Within r2SCAN meta-GGA, SrCa2WO6 [R3] (remark: without LO-TO splitting) is found to have a highest zone-center phonon of 783 cm⁻¹.

Tl3InF6 [Fm-3m] was studied in r2SCAN meta-GGA (remark: has imaginary modes; without LO-TO splitting), where its highest zone-center phonon equals 515 cm⁻¹.

Within r²SCAN+U, SrCoAs2O7 [P21/c] (remark: without LO-TO splitting) is found to have a highest zone-center phonon of 901 cm⁻¹.

Within r2SCAN meta-GGA, CaAl2TeO6 [C2/c] (remark: has imaginary modes; without LO-TO splitting) is found to have a highest zone-center phonon of 891 cm⁻¹.

Within r2SCAN meta-GGA, Y4PtGa12 [Im-3m] (remark: without LO-TO splitting) is found to have a highest zone-center phonon of 214 cm⁻¹.

Within r²SCAN+rVV10, Hg3BeSe4 [I-42m] (remark: without LO-TO splitting) is found to have a highest zone-center phonon of 453 cm⁻¹.

Within r²SCAN+U, NiTiF6 [Fm-3m] (remark: has imaginary modes; without LO-TO splitting) is found to have a highest zone-center phonon of 686 cm⁻¹.

Ba2MnGe2O7 [P-421m] was studied in r²SCAN+U (remark: without LO-TO splitting), where its highest zone-center phonon equals 843 cm⁻¹.

orthorhombic Ag3Sn was studied in r2SCAN meta-GGA (remark: without LO-TO splitting), where its highest zone-center phonon equals 154 cm⁻¹.

Within r²SCAN+rVV10, ScInSe2 [R-3m] (remark: without LO-TO splitting) is found to have a highest zone-center phonon of 275 cm⁻¹.

BiCuO2 [Immm] was studied in r2SCAN meta-GGA (remark: without LO-TO splitting), where its highest zone-center phonon equals 652 cm⁻¹.

BaPb2BrF5 [P4/nmm] was studied in r2SCAN meta-GGA (remark: without LO-TO splitting), where its highest zone-center phonon equals 380 cm⁻¹.

Within r²SCAN+rVV10, Se (elemental selenium) [C2221] (remark: without LO-TO splitting) is found to have a highest zone-center phonon of 296 cm⁻¹. Experiment gives Se (trigonal, P3121) a highest zone-centre phonon of 233 cm⁻¹ (vibrational spectroscopy).

CuMg3Sn2S8 [Imm2] was studied in r2SCAN meta-GGA (remark: without LO-TO splitting), where its highest zone-center phonon equals 403 cm⁻¹.

Ba4SiP4 [P-43n] was studied in r²SCAN+rVV10 (remark: without LO-TO splitting), where its highest zone-center phonon equals 416 cm⁻¹.

Within r²SCAN+rVV10, Sr3P2 (tristrontium diphosphide) [Ia-3] (remark: without LO-TO splitting) is found to have a highest zone-center phonon of 260 cm⁻¹.

Within r²SCAN+rVV10, AsTeS2 [P1] (remark: without LO-TO splitting) is found to have a highest zone-center phonon of 372 cm⁻¹.

In2(BF4)F [Cm] was studied in r²SCAN+rVV10 (remark: without LO-TO splitting), where its highest zone-center phonon equals 1085 cm⁻¹.

Within r²SCAN+rVV10, BaSc2Te4 [Pnma] (remark: without LO-TO splitting) is found to have a highest zone-center phonon of 245 cm⁻¹.

Within r2SCAN meta-GGA, La2YAgS5 [Cmc21] (remark: without LO-TO splitting) is found to have a highest zone-center phonon of 322 cm⁻¹.

CaCuScTeS2 [Cmcm] was studied in r2SCAN meta-GGA (remark: has imaginary modes; without LO-TO splitting), where its highest zone-center phonon equals 317 cm⁻¹.

TlPO3 (thallium(I) metaphosphate) [P21/c] was studied in r2SCAN meta-GGA (remark: without LO-TO splitting), where its highest zone-center phonon equals 1245 cm⁻¹.

Within r²SCAN+rVV10, BiAlTe3 [P21/m] (remark: without LO-TO splitting) is found to have a highest zone-center phonon of 393 cm⁻¹.

Within r2SCAN meta-GGA, MgB2O4 [C2/c] (remark: without LO-TO splitting) is found to have a highest zone-center phonon of 1144 cm⁻¹.

Within r2SCAN meta-GGA, Na2Zn(SeO4)2·2H2O [P-1] (remark: without LO-TO splitting) is found to have a highest zone-center phonon of 3379 cm⁻¹.

ordered Ga0.875Al0.125P [F-43m] was studied in r2SCAN meta-GGA (remark: without LO-TO splitting), where its highest zone-center phonon equals 436 cm⁻¹.

Within r2SCAN meta-GGA, Mo2N [I41/amd] (remark: has imaginary modes; without LO-TO splitting) is found to have a highest zone-center phonon of 626 cm⁻¹.

YNiSi [Pnma] was studied in r2SCAN meta-GGA (remark: without LO-TO splitting), where its highest zone-center phonon equals 340 cm⁻¹.

Within r2SCAN meta-GGA, ZnF3 [R-3c] (remark: without LO-TO splitting) is found to have a highest zone-center phonon of 516 cm⁻¹.

Within r²SCAN+U+rVV10, Al2TiBr8 [C2/c] (remark: without LO-TO splitting) is found to have a highest zone-center phonon of 439 cm⁻¹.

Within r²SCAN+rVV10, AgBi5S8 [F-43m] (remark: without LO-TO splitting) is found to have a highest zone-center phonon of 314 cm⁻¹.

Within r²SCAN+U, mawbyite (PbFe2(AsO4)2(OH)2) (remark: without LO-TO splitting) is found to have a highest zone-center phonon of 3451 cm⁻¹.